Calculated properties

compound  space group  experimental value  theory  result
Co3Sn2S2  R-3m  a = 5.369 Å (rhombohedral, 300 K)  RPBE  a-axis length 5.444 angstrom; length of lattice vector c 13.290 angstrom
CaMg2  P63/mmc  a = 6.22, c = 10.1 Å (MgZn2 type (C14))  revTPSS  a-axis length 6.228 angstrom; length of lattice vector c 10.002 angstrom
KYTe₂O₆  Pnma, No. 62  a = 13.563, b = 5.991, c = 8.56 Å (298 K, diffraction, on the paper's own axes)  RPBE  a-axis length 14.383 angstrom; b lattice parameter 6.110 angstrom; length of lattice vector c 9.273 angstrom
thenardite-type disilver sulfate  -  a = 5.82 Å (oF56, on the paper's own axes)  LDA  a-axis length 5.325 angstrom; b lattice parameter 11.132 angstrom; length of lattice vector c 12.101 angstrom
Na2In2SiS6  Cc  -  r²SCAN  a-axis length 11.999 angstrom; b lattice parameter 7.927 angstrom; length of lattice vector c 12.331 angstrom; β 108.19 °
GaPd₂  Pnma, No. 62  a = 5.483, b = 4.056, c = 7.786 Å (295 K, diffraction, on the paper's own axes)  r²SCAN  a-axis length 5.550 angstrom; b lattice parameter 4.056 angstrom; length of lattice vector c 7.804 angstrom
B2 thallium monobromide  -  a = 3.97 Å (CsCl type, 298 K)  revTPSS  a-axis length 3.960 angstrom
TiCo₂Si  Fm3̄m, No. 225  a = 5.77 Å  BEEF-vdW  a-axis length 5.761 angstrom
Sn₂BaS₅  Pccn, No. 56  a = 6.674, b = 10.607, c = 11.394 Å (293 K, diffraction, on the paper's own axes)  r2SCAN+rVV10  a-axis length 6.673 angstrom; b lattice parameter 10.693 angstrom; length of lattice vector c 11.352 angstrom
9R-barium ruthenium trioxide  R3̄m, No. 166  a = 5.748, c = 21.578 Å (9-layer polytype, synchrotron X-ray powder diffraction)  PBEsol  a-axis length 5.689 angstrom; length of lattice vector c 21.512 angstrom
CaMgSi  Pnma  a = 7.482, b = 4.432, c = 8.313 Å (on the paper's own axes)  SCAN  a-axis length 7.452 angstrom; b lattice parameter 4.409 angstrom; length of lattice vector c 8.236 angstrom
InBiBa₂Se₅  Cmc2₁, No. 36  a = 4.328, b = 19.117, c = 13.181 Å (293 K, diffraction, on the paper's own axes)  r²SCAN  a-axis length 4.342 angstrom; b lattice parameter 19.302 angstrom; length of lattice vector c 13.350 angstrom
IrGe  Pnma, No. 62  a = 5.6, b = 3.494, c = 6.287 Å (295 K, powder X-ray diffraction, on the paper's own axes)  vdW-DF3-opt2  a-axis length 5.577 angstrom; b lattice parameter 3.605 angstrom; length of lattice vector c 6.279 angstrom
Heusler Pd2TiSn  Fm-3m  a = 6.335 Å (cubic MnCu2Al-type full Heusler, 300 K, powder XRD)  LAK  a-axis length 6.531 angstrom
Rb2AgVS4  Fddd  a = 5.82, b = 13.359, c = 23.184 Å (diffraction, on the paper's own axes)  PBE  a-axis length 5.835 angstrom; b lattice parameter 13.737 angstrom; length of lattice vector c 23.777 angstrom
PdAg₂O₂  Immm, No. 71  a = 3.008 Å (X-ray powder diffraction, on the paper's own axes)  rVV10  a-axis length 3.060 angstrom; b lattice parameter 4.629 angstrom; length of lattice vector c 10.076 angstrom
calcium boride  Pm3̄m, No. 221  a = 4.145 Å (cubic)  RPBE  a-axis length 4.179 angstrom
Li₆Rb₅B₁₁O₂₂  C2, No. 5  -  vdW-DF-cx  a-axis length 11.660 angstrom; b lattice parameter 7.163 angstrom; length of lattice vector c 13.764 angstrom; β 106.69 °
MnKCs₂F₆  Fm3̄m, No. 225  a = 9.067 Å (single crystal, single-crystal X-ray diffraction)  revPBE+D3  a-axis length 9.245 angstrom
Cr₅B₃  I4/mcm, No. 140  a = 5.473 Å (tetragonal)  MS2  a-axis length 5.407 angstrom; length of lattice vector c 9.848 angstrom
dicesium chromate  Pnma, No. 62  a = 8.363, b = 6.226, c = 11.135 Å (diffraction, on the paper's own axes)  PBE+U  a-axis length 8.586 angstrom; b lattice parameter 6.419 angstrom; length of lattice vector c 11.472 angstrom
VMgLiO₄  Cmcm, No. 63  a = 5.628, b = 8.612, c = 6.238 Å (293 K, diffraction, on the paper's own axes)  PBE+U  a-axis length 5.694 angstrom; b lattice parameter 8.669 angstrom; length of lattice vector c 6.284 angstrom
dicobalt boride  I4/mcm, No. 140  a = 5.01, c = 4.21 Å (CuAl2 type (C16))  LDA  a-axis length 4.862 angstrom; length of lattice vector c 4.123 angstrom
ordered In₀.₅Al₀.₅P  I4̄2d, No. 122  -  BEEF-vdW  a-axis length 5.739 angstrom; length of lattice vector c 11.410 angstrom